Computed values

HSE06 run on InAl2NAs2 (space group #8) (remark: doubtful: it includes the strain energy of another functional's geometry) finished: formation energy = -0.5 eV/atom
HSE06 run on lanthanum orthovanadate (space group #14), yttrium atom occupying a lanthanum lattice site, 1 out of 4 finished: theoretical widest gap near the Fermi level = 5.062 eV, theoretical gap between filled and empty levels = 5.062 eV; vs experiment: undoped LaVO4 (monoclinic monazite, P21/c): band gap 3.5 eV (powder)
GGA-PBEsol run on Mg2Zn3SSe4 (space group Imm2) finished: bulk modulus = 59 GPa
HSE06 run on CdZn5Se3Te3 (space group #8), gold atom occupying a zinc lattice site (site 3 of 5), 1 out of 15 (remark: doubtful: it includes the strain energy of another functional's geometry) finished: substitution energy = 2.4 eV
r²SCAN run on Hf2NbC3 (space group I4/mmm), (001) surface, 6.8 Å film finished: density of states within about 0.2 eV of the Fermi level = 0.240 states/eV per atom
GGA-PBEsol run on In4NAs3 (space group #4), tin atom occupying an indium lattice site (site 2 of 4), 1 out of 16 (remark: doubtful: the moment doesn't fit the electron count, so bands are partly filled on this k-mesh) finished: net spin moment of the cell = 0.591 μB, largest spin moment on one atom = 0.060 μB
SG4 run on La2GaAl7 (space group P4mm), Y substituting for La (next to 12 Al and 4 Ga), 1 in 8 finished: density of states within about 0.4 eV of the Fermi level = 0.451 states/eV per atom
GGA-PBEsol run on SnS2 (space group Fd-3m), I substituting for S, 1 in 32 (remark: doubtful) finished: substitution energy = 0.1 eV